Calculated properties

Compound  Symmetry  Case  Method  Remark  Result  observed
monoclinic AgYS₂  #10  -  r2SCAN meta-GGA  -  formation energy -1.6 eV atom⁻¹  -
orthorhombic CuCs₂Cl  #63  -  HSE12s  -  theoretical band gap 0.0 eV  -
hexagonal Nb₂TiN₃  #186  -  DFT (PBEsol)  -  V/N 12 Å^3/atom  -
NbV2  Fd-3m  -  r2SCAN meta-GGA  -  density of states N(E) averaged over approximately E_F ± 0.4 eV 1.313 states/eV per atom  -
rhombohedral MgCN₂  #166  external pressure of 16 GPa  r2SCAN meta-GGA  -  conduction-band effective mass 0.94 m_0  -
tetragonal Bi₄Sr₃BaCs₄  #121  biaxially strained by -0.8% in the (001) plane  PET-OMat-S (machine-learned potential)  without LO-TO splitting  highest phonon wavenumber at q = 0 (without LO–TO splitting) 127 cm-1  -
monoclinic InCuBeSe₃  #8  -  PET-OMAD-S (machine-learned potential)  -  bulk modulus B 64 GPa  -
monoclinic In₂ZnCu₂S₅  #8  -  r2SCAN meta-GGA  -  theoretical band gap 0.3 eV  -
rhombohedral PbGe₉  #160  -  r2SCAN meta-GGA  -  theoretical band gap 0.0 eV  -
orthorhombic Pb₃O₄  #55  uniaxially strained by +1.5% along [010]  DFT (PBEsol)  -  V/N 17 Å^3/atom  unstrained Pb3O4 (P42/mbc): volume 18.20 Å³/atom (293 K, diffraction)
CaAl2Te4  P4/nbm  -0.5% biaxial strain in the (001) plane  WC  -  ΔE vs. the undeformed cell 0.375 meV atom⁻¹; average of the two in-plane principal stresses (tension taken as positive) -0.313 GPa  -
MgSc4C2S  P-6m2  -  r2SCAN meta-GGA  -  formation energy -1.0 eV atom⁻¹  -